Simulation summary

1. AlB2-type HfB2 [P6/mmm], +0.75% biaxial strain in the (10-10) plane: r2SCAN+D3(BJ)+SOC electronic DOS in a window of about ±0.2 eV centered on the Fermi energy 0.091 states/eV per atom, strain energy per atom 2.184 meV/atom, ⟨σ∥⟩ (tension positive) 4.724 GPa
2. CaO₄Ru [I4₁/a]: PBEsol+SOC max. atomic spin moment ms 0.970 μB, largest absolute orbital contribution to an atom's magnetic moment 0.052 μB
3. Cd₃Mg₂Se₆Zn [C222]: GLLB-SC calculated direct band gap 2.517 eV
4. CuLiSb₂Sr₂ [P6̄m2], constrained to the LiSr₂CuAs₂ lattice: DFT-LDA (remark: doubtful: the gap is so narrow that the bands may be crossed or inverted) calculated band-gap energy 0.09 eV
5. Br₆LiRb₂Rh [P3̄m1], uniaxially strained by +2% along [112̄0]: r2SCAN meta-GGA softest optical mode frequency at q = 0 (negative if unstable) 23.93 cm^-1, ⟨ε∞⟩ 3.386, directionally averaged long-wavelength refractive index 1.840
6. O₄SrY₂ [Fd3̄m]: GAM direction-averaged hole mass mh (harmonic mean) 1.631 m0, modulus of rigidity (Hill average) 42.42 GPa, Hill-averaged Young's modulus 112.1 GPa, elastic constant C11 142.0 GPa, elastic constant C12 85.34 GPa, elastic constant C44 55.63 GPa [experimental value: O4SrY2 (Pnma): shear modulus 64 GPa (polycrystal, 99% dense, ultrasonic pulse-echo), Young's modulus 162 GPa (polycrystal, 99% dense, ultrasonic pulse-echo)]
7. Al₂C₂HfTi₃ [P3m1]: HSE06 hybrid DFT electronic DOS in a window of about ±0.2 eV centered on the Fermi energy 0.238 states/eV per atom, modulus of rigidity (Hill average) 124.0 GPa, Hill-averaged Young's modulus 291.2 GPa, elastic constant C11 328.1 GPa, elastic constant C12 68.38 GPa, elastic constant C13 64.76 GPa
8. Ga₂Ir₂MgY [P3̄m1], (0001) in-plane biaxial strain of -2%: r2SCAN meta-GGA strain perpendicular to the (0001) plane 1.660 %
9. KAsF4 [C2]: DFT (PBEsol) volume 17.3 Å³ per atom
10. Pt, (110) in-plane biaxial strain of -0.5%: r2SCAN+SOC electronic DOS in a window of about ±0.2 eV centered on the Fermi energy 1.574 states/eV per atom, mean magnitude of the group velocity on the Fermi surface 4.139 10⁵ m/s, direction-averaged Drude plasma frequency 7.614 eV, mean ρ0 × λ over crystal directions 4.327 10⁻¹⁶ Ω m², strain energy per atom 0.554 meV/atom, ⟨σ∥⟩ (tension positive) -1.185 GPa [experimental value: unstrained Pt (fcc, Fm-3m): plasma energy 5.15 eV (optical)]
11. Ca2AuPd [Fm-3m]: DFT (PBEsol) volume 21.8 Å³ per atom
12. Hf2PtS6 [P-3m1], -2% uniaxial strain along [11-20]: HSE06+D3 unit-cell parameter a 3.574 Å, c 17.39 Å, ρ_calc 6.506 g/cc, ⟨dNN⟩ 2.466 Å, distance from sulfur to the closest atom in its first coordination shell 2.372 Å, maximum first-shell bond length around sulfur 2.530 Å
13. Al₅W [R32]: SOGGA softest optical mode frequency at q = 0 (negative if unstable) 157.4 cm^-1
14. In₃LaY₂ [P4/mmm]: r2SCAN meta-GGA volume 27.9 Å³ per atom
15. HfO₆SbSc [P312]: DFT (PBEsol) bulk modulus B0 167 GPa
16. AlGaMg₃O₆ [R3m]: OFR2 volume 10.8 Å³ per atom